Task: estimate the PET-OMat-S (machine-learned potential) result for MgCd2CuS4 (space group P3m1, no. 156).
Answer: C44 12.55 GPa, isotropic Poisson ratio (VRH) 0.373, aggregate compressional wave velocity V_P 4.415 km/s, polycrystalline shear wave velocity 1.987 km/s and Debye temperature derived from elastic moduli 233.8 K

Q: What does PET-MAD-S 1.6 (machine-learned potential) give for Mg5In (space group P-62m, no. 189) (-0.75% [0001] uniaxial strain)?
A: The volume per atom is 22.4 Å³/atom.

Q: What does DFT (PBE) give for HfNb2VC4 (space group R3m, no. 160) (under biaxial strain of -0.5% in the (0001) plane)?
A: The calculated E_g is 0.00 eV.

Task: estimate the r2SCAN meta-GGA result for PtNiGe2 (space group Pmn2_1, no. 31) (under biaxial strain of -0.5% in the (001) plane).
Answer: volume per atom 14.9 Å³/atom

Q: What does DFT (PBEsol) give for Ta3NbO10 (space group Pm, no. 6) (under biaxial strain of -1% in the (001) plane)?
A: The volume per atom is 13.6 Å³/atom.

Q: What does DFT (PBE) give for Ru6Rh7Co (space group P3m1, no. 156) (under biaxial strain of -2% in the (0001) plane)?
A: The average DOS within approximately ±0.4 eV of the Fermi level is 1.176 states/eV per atom, the spin polarisation in the vicinity of the Fermi level is -0.66 %, the largest single-site spin moment (m_max) is 1.500 μ_B, the E_strain is 21.43 meV per atom and the average of the two in-plane principal stresses (tension taken as positive) is -12.62 GPa.

Q: What does DFT (PBE) give for Cd2HgS2Se (space group P3m1, no. 156)?
A: The polycrystalline shear modulus in the Voigt-Reuss-Hill approximation is 15.74 GPa, the VRH-averaged elastic modulus E is 42.67 GPa, the C11 is 75.55 GPa, the C12 is 38.56 GPa, the C13 is 33.52 GPa and the C33 is 80.71 GPa.

Task: estimate the DFT (PBE) result for Pd2InSb (space group Pmma).
Answer: volume per atom 20.8 Å³/atom

Q: What does PBE+D3 give for La2LuAlO6 (space group C2/m, no. 12) (-0.8% [001] uniaxial strain)?
A: The electron band mass is 0.82 m₀.

Q: What does EAM (force field) give for CoPt7Ni6 (space group C2/m) (+1% uniaxial strain along [001])?
A: The volume per atom is 12.7 Å³/atom.

Q: What does DFT (PBEsol) give for ScI3O9 (space group P63) (remark: doubtful)?
A: The lattice constant c is 5.101 angstrom.

Task: estimate the r2SCAN meta-GGA result for InAlN2 (space group P3m1, no. 156) (uniaxial strain ∥ [0001]: +1.5%, transverse dimensions constant).
Answer: E_strain 3.066 meV per atom and uniaxial stress (+ tensile, − compressive) 5.156 GPa

Q: What does r2SCAN meta-GGA give for Li2CoTiO4 (space group P-1, no. 2)?
A: The largest single-site spin moment (m_max) is 2.507 μ_B.

Q: What does PBE+U give for CsNaVO3 (space group Cmcm, no. 63)?
A: The total magnetic moment per atom is 0.17 Bohr magnetons per atom.

Q: What does r2SCAN meta-GGA give for Ta5Ti2C6Si (space group R3m)?
A: The average DOS within approximately ±0.4 eV of the Fermi level is 0.394 states/eV per atom.

Q: What does r2SCAN meta-GGA give for Sr2MnWO6 (space group Fm-3m, no. 225) (lattice parameters set to Sr2CuWO6 values)?
A: The total magnetic moment per atom is 0.49 Bohr magnetons per atom.

Task: estimate the PBE0@PBE result for WMoO6 (space group Amm2) (-1.5% uniaxial strain along [010]).
Answer: calculated E_g 3.63 eV

Q: What does DFT (PBEsol) give for Al8C3Ge3 (space group C2/m, no. 12)?
A: The calculated E_g is 0.00 eV.

Task: estimate the PET-OMat-S (machine-learned potential) result for Hf2Ta3C5 (space group R-3m) (-0.5% uniaxial strain along [1-100]).
Answer: E_strain 0.394 meV per atom and uniaxial stress (+ tensile, − compressive) -2.156 GPa

Q: What does PBE+U give for NaYMn3O8 (space group P3m1)?
A: The total magnetic moment per atom is 0.69 Bohr magnetons per atom.

Q: What does WC+SOC give for ZnIn (space group Pm-3m, no. 221)?
A: The average DOS within approximately ±0.2 eV of the Fermi level is 0.396 states/eV per atom and the ⟨v_F⟩ is 15.31 10⁵ m/s.

Q: What does DFT (PBE) give for InLi3O2 (space group R-3m, no. 166)?
A: The volume per atom is 15.7 Å³/atom.

Task: estimate the DFT (PBEsol) result for bcc iron (space group Im-3m, no. 229).
Answer: average DOS within approximately ±0.2 eV of the Fermi level 0.970 states/eV per atom, ⟨v_F⟩ 3.940 10⁵ m/s, spin polarisation in the vicinity of the Fermi level 46.50 %, largest single-site spin moment (m_max) 2.252 μ_B, ħω_p (directional average) 6.612 eV and orientation-averaged ρλ product 5.500 10⁻¹⁶ Ω m²
In experiments on Fe (Im-3m), the ordered moment is 2.18 μB (for Fe, spin moment, 3d plus 4s, neutron diffraction) and the plasma energy is 4.09 eV (by Drude fit to optical constants).

Task: estimate the revPBE result for niobium phosphide (space group P-6m2, no. 187).
Answer: average DOS within approximately ±0.2 eV of the Fermi level 0.253 states/eV per atom and ⟨v_F⟩ 3.119 10⁵ m/s

Q: What does PBEsol+D3 give for InGa2Bi3 (space group P3m1, no. 156) ((0001)-plane biaxial strain: +1.6%, cell clamped out of plane)?
A: The average DOS within approximately ±0.2 eV of the Fermi level is 0.120 states/eV per atom.

Task: estimate the DFT-LDA result for Co4HfZrSi4 (space group C2/m, no. 12) (+1.5% [001] uniaxial strain).
Answer: calculated E_g 0.00 eV

Q: What does LDA (VWN) give for HfS2 (space group P-3m1) (on the lattice of NbS2)?
A: The average DOS within approximately ±0.2 eV of the Fermi level is 0.145 states/eV per atom.

Q: What does DFT (PBEsol) give for Sb2V2P3Cl3 (space group Pmm2, no. 25) (P = 0.5 GPa)?
A: The distance from antimony to the furthest atom in its first coordination sphere is 2.691 angstrom and the relative change in volume ΔV/V_0 is -1.263 %.

Task: estimate the r2SCAN meta-GGA result for ScIn2AlN4 (space group P-42m) (remark: without LO-TO splitting).
Answer: highest phonon wavenumber at q = 0 (without LO–TO splitting) 657 1/cm

Task: estimate the DFT (PBEsol) result for rutile GeO2 (space group P42/mnm).
Answer: lowest zone-center optical phonon frequency (negative if imaginary) 151.3 1/cm, mean high-frequency relative permittivity 4.403 and static refractive index n(0) averaged over directions 2.098
Experiment gives it an electronic permittivity of 4.4 (along c) and a refractive index of 2.05 (tetragonal, rutile).

Task: estimate the r2SCAN meta-GGA result for BiAl3O6 (space group R3, no. 146).
Answer: orientationally averaged effective hole mass (harmonic average) 1.827 m₀

Task: estimate the DFT-LDA result for GeSnS3Se (space group P3m1, no. 156) ((0001)-plane biaxial strain: -4.5%, cell clamped out of plane).
Answer: calculated E_g 0.00 eV